Calculations on hexagonal close-packed osmium with PET-OMAD-S (machine-learned potential) yield a G_Hill of 238.3 GPa, an isotropic Young's modulus in the Voigt–Reuss–Hill (VRH) scheme of 592.3 GPa, a C11 of 709.7 GPa, a C12 of 232.8 GPa, a C13 of 191.1 GPa and a C33 of 808.1 GPa. Measurements on it find a shear modulus of 275.2 GPa (single crystal, Hill average of measured single-crystal constants), a Young's modulus of 620 GPa (hexagonal, 298 K), a C11 of 749.5 GPa (single crystal, 300 K), a C12 of 229.9 GPa (single crystal, 300 K), a C13 of 217.8 GPa (single crystal, 300 K) and a C33 of 819.9 GPa (single crystal, 300 K).
Calculations on AgCu₂Al in P3̄m1 with PET-MAD-S 1.6 (machine-learned potential) yield a V/N of 13.9 Å³ per atom.
With PBEsol, we obtain for KH in Fm-3m a bulk modulus K of 15 GPa. In the lab, it shows a bulk modulus of 15.6 GPa (powder, high-pressure X-ray diffraction).
With r²SCAN, we obtain for TaSiGe₂ in R3̄m a D(E) averaged from about 0.2 eV below to about 0.2 eV above EF of 0.382 states/eV per atom, a mean magnitude of the group velocity on the Fermi surface of 6.393 10⁵ m/s, an orientationally averaged unscreened plasma frequency of 5.852 eV, an in-plane Drude plasma frequency of 5.867 eV, a ħω_p,c of 5.822 eV and a ρ × λ (directional average) of 12.54 10⁻¹⁶ Ω m².
Calculations on Al₄SbAs₃ in I4̄2m with PBE yield a formation energy per atom of -0.39 eV atom⁻¹.
Calculations on chalcopyrite CuInSe2 in I-42d with PET-OMAD-S (machine-learned potential) yield a C44 of 29.88 GPa, a ν (Hill average) of 0.350, a longitudinal wave speed cL in a polycrystal of 3.871 km/s, a vt (polycrystal) of 1.857 km/s and a ΘD (elastic) of 215.2 K. When it is measured, the Poisson's ratio is 0.35 (polycrystal, 295 K, from pulse-echo speeds of sound), the longitudinal speed of sound is 4.143 km/s (polycrystal, 295 K, ultrasonic pulse-echo), the transverse speed of sound is 2.1 km/s (diamond-like, literature experiment) and the Debye temperature is 243.7 K (polycrystal, from elastic constants, pulse-echo overlap sound velocities).
Calculations on Nb₂WCN₂ in P6̄m2 with MACE-MPA-0 (machine-learned potential) yield a G_Hill of 110.0 GPa, an isotropic Young's modulus in the Voigt–Reuss–Hill (VRH) scheme of 294.1 GPa, a C11 of 445.3 GPa, a C12 of 206.7 GPa, a C13 of 212.8 GPa and a C33 of 567.8 GPa.
With GLLB-SC, we obtain for rock-salt SrTe in Fm-3m (+2.4% biaxial strain in the (111) plane) a calculated lowest direct bandgap of 3.936 eV. In the lab, unstrained SrTe (Fm-3m) shows a smallest direct gap of 3.6 eV (optical spectroscopy).